Calculated properties

Within PBEsol+SOC, KCuSe [P-6m2] (remark: doubtful: the gap is so narrow that the bands may be crossed or inverted) is found to have a theoretical energy gap of 0.0 eV.
Ge3SSe5 [P3m1] was studied in HSE06+D3(BJ), where its theoretical smallest direct gap equals 0.859 eV.
NaAlSi [P6̄m2] was studied in WC, where its ΔH_f equals 0.0 eV/atom.
LaAl₂Si₂ [P3̄m1] (+3% biaxial strain in the (0001) plane, other dimensions held) was studied in PBEsol+SOC, where its mean density of states in a window of roughly ±0.2 eV centred on E_F equals 0.395 states/eV per atom.
Within GGA-PBEsol, Sc₄Pd₃AuAg₄ [Imm2] is found to have a K_0 of 120 GPa.
TaTiC [Cm] (on the lattice of TaVC) was studied in r²SCAN, where its bulk resistivity at room temperature equals 100 μΩ cm.
Within r²SCAN, Ba₂LaZrO₆ [C2/m] (-2.4% uniaxial strain along [010]) is found to have a maximum first-shell Zr–neighbour separation r_max of 2.117 Å and a mean lateral strain ε_lat of 0.666 %.
PdCuZn₂ [Fm3̄m] (on the lattice of PdCuAl2) was studied in HISS, where its mean density of states in a window of roughly ±0.2 eV centred on E_F equals 0.244 states/eV per atom and its mean carrier speed at the Fermi energy equals 14.20 10⁵ m/s.
Sc₂AlN₃ [P3̄m1] (-1% biaxial strain in the (0001) plane) was studied in r²SCAN, where its mean atomic volume equals 10 Å³ per atom.
Within optPBE-vdW, KLiTe [P-6m2] is found to have a ΔH_f of -1.1 eV/atom.
Within GGA-PBEsol, Ti₄AuZn [P4/mmm] (on the lattice of Ti4NiZn) is found to have a ρλ product along [001] of 19.04 10⁻¹⁶ Ω m².
NaCaCdSb [F-43m] was studied in PBEsol+D3(BJ), where its mean atomic volume equals 25 Å³ per atom.
LaYIn₂S₆ [Pmn2₁] was studied in GGA-PBEsol, where its theoretical energy gap equals 1.6 eV.
Mg₃Cu₆AlGa₂ [C2/m] was studied in GGA-PBEsol, where its crystallographic density D_x equals 6.225 g/cm³, its mean nearest-neighbour distance equals 2.602 Å, its cell length a equals 8.638 Å, its b-axis lattice constant equals 5.899 Å, its cell parameter along the c axis equals 6.686 Å and its β angle of the conventional unit cell equals 103.6 °.
Within PBEsol+DMFT, Hf₂VSSe₅ [P3m1] (on the lattice of Hf2SnSSe5) is found to have a largest lasting magnetic moment of any d shell in the paramagnetic regime of 1.236 μB, a largest instantaneous d-shell moment m_inst of 2.050 μB and a quasiparticle mass renormalisation of 2.170.
SrGeV₂O₈ [C2/m] was studied in r²SCAN, where its static dielectric constant κ equals 11.
Within N12, SiO2 [Ima2] (remark: doubtful) is found to have a mean atomic volume of 18 Å³ per atom. Measurements on SiO2 (P3221) find a volume of 12.55 Å³/atom (diffraction).
BaHBrCl [Pm] (-1% biaxial strain in the (001) plane) was studied in sX-LDA, where its theoretical energy gap equals 5.7 eV.
Within MACE-MPA-0 (machine-learned potential), CuZr₃N₄ [I4/mmm] is found to have a K_0 of 179 GPa.
Within OFR2, La₅YAu₄Zn₂ [I4mm] is found to have a theoretical energy gap of 0.0 eV.
Within mBEEF, L12 FePt3 [Pm-3m] (+3% uniaxial strain along [110]) (remark: not the ground state) is found to have a mean atomic volume of 14 Å³ per atom. Experimentally, unstrained FePt3 (Pm-3m) has a volume of 14.42 Å³/atom (diffraction).
Within r²SCAN+SOC, La₂Si [Cmcm] is found to have a mean atomic volume of 31 Å³ per atom.
BaSrPd₂Zn₂ [P3̄m1] was studied in HSE, where its lowest zone-center optical phonon frequency (negative if imaginary) equals 59.49 cm⁻¹.
Within PET-MAD-S 1.6 (machine-learned potential), La₆SbAs₂Te₃ [C2/m] is found to have a ΔH_f of -1.8 eV/atom.
LiCuIn2Te3Se [Cm] was studied in r²SCAN, where its mean atomic volume equals 30 Å³ per atom.
Ca₂LaS₃ [P3̄m1] was studied in LDA (VWN), where its theoretical energy gap equals 0.0 eV.
chalcopyrite MgSiAs2 [I-42d] was studied in GGA-PBEsol, where its mean atomic volume equals 23 Å³ per atom.
Within r²SCAN, ordered CdS₀.₂Te₀.₈ [I4̄m2] is found to have a cell length a of 4.556 Å, a cell parameter along the c axis of 31.85 Å, a crystallographic density D_x of 5.549 g/cm³ and a mean nearest-neighbour distance of 2.761 Å.
Within r²SCAN, Fe₃CoNi₂Zn₂N₂ [Fmmm] (remark: doubtful: the cell and its end members may not have kept one structure) is found to have a ΔH_mix relative to Fe₂NiZnN (P4/mmm) and Co₂NiZnN (P4/mmm) of -4.180 meV/atom.
Within r²SCAN, Sc2Te3 [C2/c] is found to have a mean atomic volume of 30 Å³ per atom. Experiment gives Sc2Te3 (Fddd) a volume of 29.41 Å³/atom (298 K, diffraction).
SnS [I4/m] was studied in r²SCAN, where its relative permittivity ε_r (electronic contribution, averaged over directions) equals 7.434 and its isotropically averaged refractive index n(λ → ∞) equals 2.727. In experiments on SnS (Pnma), the electronic permittivity is 14 (single crystal, along c, 300 K, oscillator fit to polarised far-infrared reflectivity). In experiments on SnS (orthorhombic), the refractive index is 3.6 (single crystal, infrared, extrapolated to zero wavelength, excluding lattice and free-carrier parts, infrared reflection).
Within HSEsol, GaAl₆Sb₇ [I4̄m2] is found to have a theoretical energy gap of 1.5 eV.